Experiment gives unstrained SrS (Fm-3m) a = 6.02 Å (298 K). Experiment gives unstrained SrS (NaCl type, Fm-3m) a density of 3.7 g/cm³. Within PBEsol, rock-salt SrS (+2.4% uniaxial strain along [111]) is found to have a lattice constant a of 5.998 Å, a density of 3.686 g/cm³, a mean distance to the nearest neighbour of 2.999 Å, a shortest distance from S to its first shell of neighbours of 2.999 Å, a longest distance from S to its first shell of neighbours of 2.999 Å and a mean transverse strain of -0.666 %.
Within PET-OMAD-S (machine-learned potential), PdRh$_3$ in Pm-3m, no. 221 is found to have a bulk modulus of 267 GPa.
MgHgS$_2$ in P-4m2, no. 115 was studied in PBEsol, where its bulk modulus equals 59 GPa.
Sr2ZnAs2 in I4/mmm was studied in r2SCAN, where its formation energy equals -1.05 eV/atom.
Rb$_2$O$_6$IBr in R3m, no. 160 was studied in rSCAN, where its electron effective mass equals 0.59 m_e.
In the lab, SiC (51-layer polytype, R3m) shows a volume of 10.34 Å³/atom (diffraction). SiC in P-6m2 was studied in PET-OMAD-S (machine-learned potential), where its volume equals 8.9 Å³/atom.
As measured, LaTe (Fm-3m) at ambient pressure has a volume of 33.32 Å³/atom (diffraction). Within PBE, B1 LaTe (at 4.5 GPa) is found to have a volume of 31.8 Å³/atom.
When Cd (P63/mmc) is measured, the density is 8.642 g/cm³ (hexagonal, 293 K) and a = 2.979, c = 5.619 Å (hexagonal). hcp Cd was studied in PBEsol, where its density equals 8.945 g/cm³, its mean distance to the nearest neighbour equals 2.969 Å, its lattice constant a equals 2.969 Å, its lattice constant c equals 5.469 Å and its mean distance from the Cd site to its 12 nearest neighbours equals 3.098 Å.
CdZn$_2$S$_3$ in I-4m2, no. 119 was studied in PBEsol, where its hole mass (harmonic mean over directions) equals 0.331 m_e.
Within HSE06, vacancy-ordered double perovskite Cs$_2$HfI$_6$ is found to have a calculated smallest direct gap of 3.131 eV.
When unstrained ZrMo2 (Laves, Fd-3m) is measured, the band gap is 0 eV (a metal, no gap). Within PBEsol, ZrMo$_2$ in Fd-3m, no. 227 (on the lattice of ZrZn2) is found to have a calculated band gap of 0.00 eV.
Within PBEsol, PdRuGe in F-43m, no. 216 is found to have a density of 9.931 g/cm³, a mean distance to the nearest neighbour of 2.478 Å, a lattice constant a of 5.722 Å and a mean distance from the Ru site to its 10 nearest neighbours of 2.708 Å.
TiSiN in I4$_1$md, no. 109 was studied in optB88-vdW, where its density of states within about 0.2 eV of the Fermi level equals 0.773 states/eV per atom.
Measurements on unstrained AlAs (F-43m) find a density of 3.73 g/cm³ (300 K). Within PBEsol, zinc-blende AlAs in F-43m, no. 216 (+3% uniaxial strain along [110]) is found to have a density of 3.644 g/cm³, a mean distance to the nearest neighbour of 2.461 Å, a shortest distance from As to its first shell of neighbours of 2.461 Å, a longest distance from As to its first shell of neighbours of 2.482 Å and a mean transverse strain of -0.789 %.
When CsCl (Pm-3m) is measured, the band gap is 8.4 eV (approximate, exciton absorption not clearly separated, optical absorption). rock-salt CsCl in Fm-3m was studied in HSE06+D3(BJ), where its calculated smallest direct gap equals 6.378 eV.
TaNbMo$_2$ in Fm-3m, no. 225 was studied in PBEsol (remark: without LO-TO splitting), where its highest zone-center phonon equals 250 cm-1.
As measured, CdO (rocksalt, Fm-3m) at ambient pressure has a highest zone-centre phonon of 262 cm⁻¹ (infrared measurements). Within PBEsol, B1 CdO (at 8 GPa) (remark: without LO-TO splitting) is found to have a highest zone-center phonon of 300 cm-1.
In the lab, unstrained Cu (Fm-3m) shows a plasma energy of 8.9 eV, a plasma energy of 9.3 eV (optical constants) and a plasma energy of 9.3 eV (bulk, Drude parameter). fcc Cu (+0.75% biaxial strain in the (001) plane) was studied in PBE, where its density of states within about 0.2 eV of the Fermi level equals 0.304 states/eV per atom, its mean Fermi velocity equals 10.90 10⁵ m/s, its Drude plasma energy (mean over directions) equals 8.945 eV, its Drude plasma energy (in the basal plane) equals 8.950 eV, its Drude plasma energy (along c) equals 8.934 eV and its resistivity times mean free path, ρλ (mean over directions) equals 6.789 10⁻¹⁶ Ω m².
Measurements on NbB2 (P6/mmm) find a Young's modulus of 630 GPa. AlB2-type NbB2 in P6/mmm was studied in PBEsol, where its density of states within about 0.2 eV of the Fermi level equals 0.336 states/eV per atom, its mean Fermi velocity equals 8.287 10⁵ m/s, its shear modulus (Hill average) equals 220.0 GPa, its Young's modulus (Hill average) equals 531.4 GPa, its elastic constant C11 equals 619.6 GPa and its elastic constant C12 equals 123.8 GPa.
When PbTe (Fm-3m) is measured, the Poisson's ratio is 0.27 (cubic, 293 K, polycrystal average from single-crystal data), the longitudinal speed of sound is 2.807 km/s, the transverse speed of sound is 1610 m/s (300 K, ultrasonic pulse-echo) and the Debye temperature is 125 K (cubic, single crystal). altaite (PbTe) was studied in PBEsol, where its Poisson's ratio (Hill average) equals 0.246, its longitudinal speed of sound in a polycrystal equals 3.133 km/s, its transverse speed of sound in a polycrystal equals 1.817 km/s and its elastic Debye temperature equals 186.6 K.
Nb2FeRuSb2 in P-4m2 was studied in PBEsol, where its transverse speed of sound in a polycrystal equals 2.939 km/s and its elastic Debye temperature equals 373.0 K.
Measurements on PtIn2 (Fm-3m) find a volume of 21.37 Å³/atom (diffraction). Within PBE, fluorite-type PtIn$_2$ is found to have a volume of 22.5 Å³/atom.
As measured, Ag3Mg (Pm-3m) has a volume of 17.34 Å³/atom (diffraction). Within r2SCAN, L12 Ag$_3$Mg is found to have a volume of 17.5 Å³/atom.
Ti in P6/mmm (at 12 GPa) was studied in LDA (remark: doubtful: the average over energy may be far from the value at the Fermi level itself, and can even change the other way), where its density of states within about 0.2 eV of the Fermi level equals 0.924 states/eV per atom.
Experimentally, InN (P63mc) has a C11 of 225 GPa (film, grazing-incidence inelastic x-ray scattering), a C13 of 108 GPa (film, grazing-incidence inelastic x-ray scattering) and a C33 of 265 GPa (film, grazing-incidence inelastic x-ray scattering). Experimentally, unstrained InN (wurtzite, P63mc) has a C12 of 104 GPa (300 K). Within PBEsol, wurtzite InN (-0.5% uniaxial strain along [0001]) is found to have a shear modulus (Hill average) of 53.57 GPa, a Young's modulus (Hill average) of 142.0 GPa, an elastic constant C11 of 214.6 GPa, an elastic constant C12 of 107.2 GPa, an elastic constant C13 of 90.01 GPa and an elastic constant C33 of 217.9 GPa.
WRuRhAl in P4mm was studied in PBEsol, where its density of states within about 0.2 eV of the Fermi level equals 0.592 states/eV per atom, its mean Fermi velocity equals 5.307 10⁵ m/s, its shear modulus (Hill average) equals 133.2 GPa, its Young's modulus (Hill average) equals 341.9 GPa, its elastic constant C11 equals 473.8 GPa and its elastic constant C12 equals 111.2 GPa.
Within PBEsol, LiTlSe$_2$ in I-42d, no. 122 is found to have a density of 5.725 g/cm³, a mean distance to the nearest neighbour of 2.558 Å, a lattice constant a of 5.967 Å, a lattice constant c of 12.03 Å and a mean distance from the Li site to its 4 nearest neighbours of 2.523 Å.
Within r2SCAN, D022 TaAl$_3$ is found to have a resistivity times mean free path, ρλ (along c) of 42.24 10⁻¹⁶ Ω m².
Within PBEsol, RbN$_3$ in P4/mmm, no. 123 is found to have a volume of 19.2 Å³/atom.
NiSi3P4 in I-42m (+2% biaxial strain in the (001) plane) was studied in LDA, where its energy relative to the unstrained cell equals 7.176 meV/atom and its mean in-plane stress, positive in tension equals 3.447 GPa.
InAlN$_2$ in R3m, no. 160 (-1% biaxial strain in the (0001) plane) was studied in PBEsol, where its strain normal to the (0001) plane equals 0.520 %.
As measured, MgO (rocksalt, Fm-3m) at ambient pressure has a highest zone-centre phonon of 396 cm⁻¹ (single crystal, 300 K, infrared spectroscopic ellipsometry). Within PBE, MgO in Fm-3m, no. 225 (at 3 GPa) (remark: without LO-TO splitting) is found to have a highest zone-center phonon of 392 cm-1.